Calculated properties

derived from G0W0@HSE06 run on monoclinic PbMgCd4O2(OH)6F4 (space group No. 6) finished: Eg(G0W0) − Eg(HSE06) = 1.31 eV
r²SCAN run on trigonal Pd2Al3O7 (space group No. 143) finished: V/N = 9.8 Å³/atom
r²SCAN+U+rVV10 run on orthorhombic Fe3Sb2O4Br4 (space group No. 64) finished: net moment per magnetic atom from an unconstrained noncollinear calculation = 0.00 μ_B
GGA-PBEsol run on tetragonal Ta2CoB2 (space group No. 127), (100) facet finished: work function φ = 4.50 eV
a fit to the RPA's screening (on r²SCAN's bands) run on hexagonal Si2N3H (space group No. 176) finished: inverse screening radius = 1.31 Å⁻¹
r²SCAN+rVV10 run on orthorhombic Mg4BAsSe4 (space group No. 29) finished: V/N = 19.4 Å³/atom
PBEsol+DMFT at 600 K with a fixed double counting, paramagnetic run on tetragonal Fe6Al9Ge (space group No. 129), double counting: fixed, bands: pbesol, kelvin: 600 finished: paramagnetic DMFT band gap = 0.0 eV, mass renormalisation factor within DMFT = 1.31, DMFT Sommerfeld coefficient Cel/T per formula unit = 12.5 mJ/(mol K²), max. long-lived local moment mz (DMFT, PM phase) = 0.19 μ_B, largest DMFT instantaneous on-site magnetic moment (z component) = 1.64 μ_B
r²SCAN run on ZrNb3Mn8 (space group Cm), (20-1) surface finished: specific surface energy = 2.33 J/m2
r²SCAN+U run on MnMoO4 (space group P-421m) finished: stabilization energy of the best altermagnetic state over the best non-altermagnetic state = -98.5 meV per magnetic atom
r²SCAN+D4 run on Sb4As2Te3 (space group R-3m) finished: V/N = 30.3 Å³/atom
r²SCAN run on CsCr3H10 (space group C2/m) finished: calculated electronic band gap = 1.35 eV
r²SCAN+rVV10 run on trigonal CuMoS2 (space group No. 147) finished: theoretical density = 5.76 g cm⁻³, energy relative to competing phases = 86 meV atom⁻¹, cohesive energy = 4.73 eV per atom, density of states at the Fermi level = 0.15 per eV per atom
r²SCAN run on orthorhombic SrFeO2 (space group No. 63) finished: V/N = 14.9 Å³/atom [expt.: SrFeO2 (P4/mmm): volume 13.84 Å³/atom (diffraction)]
r²SCAN run on tetragonal Mn2FeB2 (space group No. 127) finished: V/N = 8.9 Å³/atom
HSE run on rhombohedral SrZrO3 (space group No. 167) finished: calculated electronic band gap = 5.25 eV
HSE06+D3 run on Zn3Fe2Al4Te12 (space group I-42m) finished: V/N = 28.5 Å³/atom